Simulation summary

r2SCAN0 run on KTaO3 (No. 221) finished: shear modulus (isotropic average) = 145 GPa, E (polycrystalline average) = 358 GPa, Poisson coefficient ν in the isotropic approximation = 0.235, elastic stiffness constant C11 = 496 GPa, elastic stiffness constant C12 = 90.3 GPa, elastic stiffness constant C13 = 90.3 GPa; vs lab value: shear modulus = 124 GPa, Young's modulus = 316 GPa, Poisson's ratio = 0.27, C11 = 434.4 GPa (cubic perovskite, single crystal, Brillouin scattering), C12 = 103 GPa (cubic, single crystal, 298 K)
PBE0 run on scheelite CaWO4, on the r2SCAN structure finished: calculated energy gap = 6.48 eV
r2SCAN meta-GGA run on CrBr3 (R-3) (remark: with HSE06's ε∞) finished: highest zone-center phonon frequency with LO-TO splitting = 311 cm⁻¹
BLYP run on pyrophanite (MnTiO3) (No. 148) (remark: the highest polar mode's) finished: Γ-point TO mode frequency = 615 cm⁻¹
GGA-PBE run on normal spinel MgAl2O4 (remark: the highest of several) finished: LO(Γ) frequency = 813 cm⁻¹
rVV10 run on B2 YAg finished: volume = 24.4 Å^3/atom; vs lab value: volume = 23.70 Å³/atom (diffraction)
BLYP run on pyrite FeS2 (No. 205) finished: total (electronic + ionic) dielectric constant = 25.5; vs lab value: static permittivity = 26.31 (infrared reflectivity oscillator fit)
MACE-MPA-0 (a learned potential that was trained on PBE), at its own relaxed structure and not DFT's run on FeB-type YPt (No. 62) finished: E_form = -1.26 eV per atom; vs lab value: formation enthalpy = -208 kJ/mol, or -1.078 eV/atom (powder, direct synthesis calorimetry at 1473 K)
GGA-PBE run on AuTeI (No. 14) finished: lattice parameter along the a axis = 8.025 Å, unit cell dimension b = 7.885 Å, lattice constant c = 7.416 Å, ∠(a, c) = 106.10 °; vs lab value: a = 7.313, b = 7.624, c = 7.255 Å (crystal structure determination, on the paper's own axes)
B3LYP run on La5Si3 (I4/mcm) finished: volume = 29.4 Å^3/atom; vs lab value: volume = 28.05 Å³/atom (diffraction)
r2SCAN0 run on rhombohedral BiFeO3 (R3c) finished: elastic stiffness constant C33 = 154 GPa, elastic stiffness constant C44 = 33.8 GPa, elastic stiffness constant C66 = 62.0 GPa; vs lab value: C44 = 40 GPa (by acoustic pump-probe spectroscopy, on a single crystal)
optB86b-vdW run on cubic Hf3N4 (No. 220) finished: elastic stiffness constant C33 = 454 GPa, elastic stiffness constant C44 = 136 GPa, elastic stiffness constant C66 = 136 GPa